Computed values

K4O4Sn [P-1]
functional: GGA-PBE
computed band gap: 2.36 eV

Gd2Ni2Sn [Immm]
functional: r²SCAN
volume: 20.3 Å³/atom

Cs2HgS2 [I4/mmm]
functional: r²SCAN
density: 4.06 g/cm³
cohesive energy: 2.58 eV/atom

Ag3CsS2 [C2/m]
functional: GGA-PBE
magnetic moment: 0.00 μB/atom

Cl4W [Fdd2]
functional: r²SCAN+U+rVV10
magnetic moment: 0.00 μB/atom

As2Ca2Cd [Cmc21]
functional: GGA-PBE
computed least direct gap: 0.86 eV
observed: band gap = 1.0 eV (UV/vis absorption)

CaMg2Si2 [P4/mmm], no spin
functional: r²SCAN
volume: 21.3 Å³/atom

OsSi [Pm-3m]
functional: r²SCAN+rVV10
formation energy: -0.36 eV/atom
observed: OsSi (P213): formation enthalpy = -0.338 eV/atom (298 K)

In2Ir2Sr [I4/mmm]
functional: r²SCAN
bulk modulus: 107 GPa

BaO3Rh [Pnma]
functional: GGA-PBE
volume: 15.0 Å³/atom
observed: BaO3Rh (P63/mmc): volume = 13.78 Å³/atom (diffraction)

Cs3Br2Cl3 [P4/mmm]
functional: r²SCAN
volume: 44.3 Å³/atom

Li2CuP [F-43m]
functional: HSE
computed band gap: 1.82 eV

BiLiNd2O6 [P21/c]
functional: r²SCAN
remark: 4f moments left out
magnetic moment: 0.00 μB/atom

A-type O3Pr2
functional: r²SCAN
volume: 15.9 Å³/atom
observed: O3Pr2 (P321): volume = 15.40 Å³/atom (diffraction)

Ac2S4SeZr [Pmc21]
functional: HSE
computed least direct gap: 0.96 eV

CrCuO5P [C2/c]
functional: r²SCAN
density: 4.48 g/cm³
energy above competing phases: 11 meV/atom
cohesive energy: 5.14 eV/atom